## Ga₂Te₅ (I4/m, no. 87), molybdenum on the tellurium site (4-fold site), 1/20 substitution
LDA results
calculated widest gap in the density of states around E_F: 0.527 eV
calculated HOMO-LUMO gap: 0.527 eV
observed: Ga2Te5 (I4/m): smallest direct gap 1.36 eV (film, optical absorption corrected for scattering)

## Cs₂Cd₂OSe₂ (C2/m, no. 12)
LC-ωPBE results
calculated widest gap in the density of states around E_F: 7.189 eV
calculated HOMO-LUMO gap: 7.189 eV